We ran r²SCAN+rVV10 on InSb-IV (Cmcm, orthorhombic) and found that its volume is 27.9 Å³ per atom. As measured, InSb (F-43m) has a volume of 33.85 Å³/atom (diffraction).
We ran r²SCAN+U on CaCoTi(AsO4)3 (R3c, rhombohedral) and found that its free path beyond which half of the heat is carried at 300 K by the Boltzmann equation in r2SCAN+U is 3.8 nm and its share of the heat-carrying phonons' scattering that is by four-phonon collisions at 300 K by the Boltzmann equation in r2SCAN+U is 27.6 %.
We ran DFT (r2SCAN) on ordered Mg0.8Zn0.2Se (R3m, rhombohedral) and found that its electronic permittivity by r2SCAN is 4.64.
When ordered MgSiAs1.5P0.5 (C2, monoclinic) is calculated with r²SCAN, quasi-harmonic to first order, the mean linear thermal expansion at 300 K by r2SCAN is 4.7 10⁻⁶/K, the mean linear thermal expansion from 300 to 1000 K by r2SCAN is 5.6 10⁻⁶/K, the mean Grüneisen parameter at 300 K by r2SCAN is 0.59, the thermal pressure coefficient at 300 K by r2SCAN is 0.94 MPa/K, the thermal expansion along a at 300 K by r2SCAN is -1.2 10⁻⁶/K and the thermal expansion along b at 300 K by r2SCAN is 9.1 10⁻⁶/K.